DFT results

- Y2CN2O2 (space group P-3m1), (11-20) surface, 3.7 Å film: hybrid DFT (HSE06) computed E_g^dir 4.602 eV
- InSb3S2Te4 (space group P1), ultrathin sheet, 2 layers: vdW-DF computed E_g^dir 0.730 eV
- Ga2SeS (space group Pm), ultrathin sheet, 1 layer: r²SCAN+rVV10 computed E_g^dir 2.737 eV
- InAl4N5 (space group I-4), (100) surface, 14.2 Å film: DFT (PBEsol) computed E_g^dir 0.950 eV [observed: Al0.8In0.2N (alloy, P63mc): band gap = 4.44 eV (film, in the basal plane, 300 K, spectroscopic ellipsometry)]